Calculated properties

compound & symmetry & system & lab value & theory & remark & result \\
\hline
cubic Eu-Pd compound EuPd₃ & Pm3̄m & - & - & r²SCAN & - & enthalpy of formation -0.57 eV atom⁻¹ \\
cubic La-Cu-Ag compound LaCu₄Ag & F4̄3m & - & - & r²SCAN & - & enthalpy of formation -0.15 eV atom⁻¹ \\
α-quartz silica & P3₂21 & - & volume = 12.56 Å³/atom (diffraction) & r²SCAN & - & V/N 12.6 A^3/atom \\
Ca2(PF6)2ClF & P-1 & - & - & a calculation of Ce³⁺'s light (PBEsol ΔSCF and a learned potential's force constants) & - & width of each of the two Ce³⁺ emission bands at 300 K 170 meV \\
hexagonal CuBr (copper(I) bromide) & P6₃/mmc & - & CuBr (γ, F-43m): band gap = 3.08 eV (0 K, direct) & HSE06 & - & calculated energy gap 2.09 eV \\
CsAu3Sn4 & P-3m1 & (0001) surface, another cut & - & PBE & - & surface energy γ 0.38 J/m2 \\
tetragonal Cu₃VO₄ (copper(I) vanadate) & I4̄2m & - & - & r2SCAN+U & - & D_calc 5.52 g cm⁻³; ΔE vs. competing phases 55 meV atom⁻¹ \\
double perovskite Cs₂NaLuCl₆ & - & - & - & HSE06 & - & calculated energy gap 6.87 eV \\
rhombohedral CaAlGeH(101̄4) surface & R3̄m & - & - & r2SCAN+rVV10 & - & surface energy γ 0.68 J/m2 \\
monoclinic Na₃IrF₆ (sodium iridium fluoride) & P2₁/c & - & - & HSE06 & - & calculated energy gap 4.79 eV \\
ZnTe doped with phosphorus (10^20.2 cm⁻³) and chlorine (10^17 cm⁻³) at a growth temperature of 400 °C and an anion share of 0.3 & - & - & - & VASP (PBEsol) & - & log10 p (cm^-3) 20.20; log10(compensating charge concentration [cm^-3]) 15.94; supersaturation (μ − μ_sat) 0.340 eV \\
orthorhombic Zr₃Cu₄Si₄ (zirconium copper silicide) & Immm & - & - & PBEsol & - & D_calc 6.62 g cm⁻³; electronic density of states at the Fermi level N(EF) 0.47 per eV per atom \\
rhombohedral KLaCdTe₃ (potassium lanthanum cadmium telluride) & R3m & - & - & r2SCAN+rVV10 & - & magnetic moment per atom 0.00 μ_B/atom \\
Ruddlesden–Popper NaLaTiO₄ & - & - & - & HSE06 & - & calculated Eg^dir 4.37 eV \\
CuAlS₂ containing 10^18.8 Na atoms/cm³, grown at 700 °C, anion richness 1 (0 = anion-poor, 1 = anion-rich) and copper share 0.5 & - & - & - & VASP (PBEsol with hybrid band edges) & - & acceptor ionisation energy 0.215 eV; log10(compensating charge concentration [cm^-3]) 17.88; supersaturation (μ − μ_sat) -0.0855 eV \\
HF/trifluoroacetic acid at 180 °C and 1000 Pa & - & - & - & our DFT code (PBE-D3) & the pressure is the additive's, beside 1,000 Pa of HF & branching fraction of the additive-assisted channel in nitride etching 0.90; saddle point energy for additive-assisted oxide etching 0.03 eV; log10 of the nitride etching rate in nm min⁻¹ 0.51; log₁₀(selectivity for nitride) 5.32 \\
1T-silicon disulfide & - & - & SiS2 (Ibam): cohesive energy = 4.21 eV per atom (heats of formation); SiS2 (orthorhombic, Ibam): density = 2.02 g/cm³ & r²SCAN & - & D_calc 2.63 g cm⁻³; ΔE vs. competing phases 132 meV atom⁻¹; cohesion energy 4.15 eV atom⁻¹ \\
cubic Sc-Ag-Al compound ScAg₂Al & Fm3̄m & - & volume = 17.68 Å³/atom (diffraction) & r2SCAN+rVV10 & - & V/N 17.4 A^3/atom \\
cubic Co-Cu-Ga compound CoCuGa₂ & Fm3̄m & - & - & r²SCAN & - & D_calc 8.78 g cm⁻³; ΔE vs. competing phases 129 meV atom⁻¹; cohesion energy 3.62 eV atom⁻¹; electronic density of states at the Fermi level N(EF) 0.45 per eV per atom \\
rhombohedral PbCd(BO₃)₂ & R3̄ & - & - & r²SCAN & - & high-frequency dielectric constant ε∞ (r2SCAN) 3.95 \\
cubic Er-Zr-Ru compound ErZrRu₂ & Fm3̄m & - & - & r²SCAN & 4f levels left out & calculated energy gap 0.00 eV \\
trigonal LiBaHTe & P3m1 & compare: mixture & - & PBEsol against the same mixture & - & PBEsol decomposition energy ΔE_decomp (compound minus competing-phase mixture) -6 meV atom⁻¹ \\
orthorhombic Li₂TeO₄ (lithium tellurate) & Imma & - & - & the learned potential PET-MAD, at its own relaxed structure and not DFT's & - & equilibrium volume predicted by a machine-learned interatomic potential 10.86 A^3/atom; formation energy ΔEf predicted by a machine-learned interatomic potential (MLIP) for its own relaxed structure -1.612 eV atom⁻¹; ML-predicted energy above hull at the ML-relaxed geometry 48 meV atom⁻¹ \\
orthorhombic RhZnGe (rhodium zinc germanide) & Pnma & - & - & r²SCAN & - & V/N 14.8 A^3/atom \\